| crystal | symmetry | system | method | incompressibility [GPa] | experiment |
|---|---|---|---|---|---|
| Ge₄WPbO₈ | P2/m | - | PET-MAD-S 1.6 (machine-learned potential) | 52 | - |
| Al3N2P | P3m1 | - | PET-OMat-S (machine-learned potential) | 128 | - |
| ordered Nb₀.₅Ta₀.₅ | Cmmm | at the lattice parameters of NbW | PET-MAD-S 1.6 (machine-learned potential) | 144 | - |
| ordered AlTe₀.₅Se₀.₅ | R3m | - | LDA | 29 | - |
| NaIO₂Cl₂ | Cmcm | - | SevenNet-0 (machine-learned potential) | 11 | - |
| WTiSi₂ | Pmc2₁ | - | PET-OMat-S (machine-learned potential) | 188 | - |
| PtNiSn₂ | P3̄m1 | - | PET-OMat-S (machine-learned potential) | 116 | - |
| Mn₂PtNi₅ | P4/mmm | - | PET-OMat-S (machine-learned potential) | 167 | - |
| CGeSi₄ | Imm2 | - | PET-MAD-S 1.6 (machine-learned potential) | 111 | - |
| cubic perovskite barium stannate | - | at the lattice parameters of PbSnO₃ | LDA | 209 | BaSnO3 (cubic perovskite, Pm-3m): bulk modulus 178 GPa (powder, high-pressure x-ray diffraction) |
| In₄Al₂P₃Sb₃ | P3m1 | - | PET-OMat-S (machine-learned potential) | 49 | - |
| Cu₂InAlO₄ | C2/m | - | SevenNet-0+D3(BJ) (machine-learned potential) | 146 | - |
| Cu₂CdSiO₄ | P3̄m1 | - | SevenNet-l3i5 (machine-learned potential) | 130 | - |
| SnGeSeTe | P4/mmm | - | PET-MAD-S 1.6 (machine-learned potential) | 47 | - |
| Ni2PAsS2 | P21 | - | PET-OMat-S (machine-learned potential) | 106 | - |
| hcp Co | P63/mmc | - | EAM (force field) | 189 | bulk modulus 191 GPa (298 K) |
| diamond-cubic germanium | Fd3̄m | - | SevenNet-l3i5 (machine-learned potential) | 60 | bulk modulus 77 GPa (experimental reference value) |
| Ta₄C₃Si | P6₃/mmc | - | PET-MAD-S 1.6 (machine-learned potential) | 218 | - |
| LiMgAlF6 | P312 | - | PET-MAD-S 1.6 (machine-learned potential) | 92 | - |
| potassium phosphide (K₃P) | P6₃/mmc | - | PET-OMAD-S (machine-learned potential) | 14 | - |
| Ba₄Zr₃SnO₁₂ | P4/mmm | - | MACE-MPA-0 (machine-learned potential) | 144 | - |
| YPbPS | P4/mmm | - | PBE | 70 | - |
| Y₃AlN₄ | P3m1 | - | PET-OMAD-S (machine-learned potential) | 107 | - |
| Zr₂TiNiSi₄ | Pm | - | PBE | 141 | - |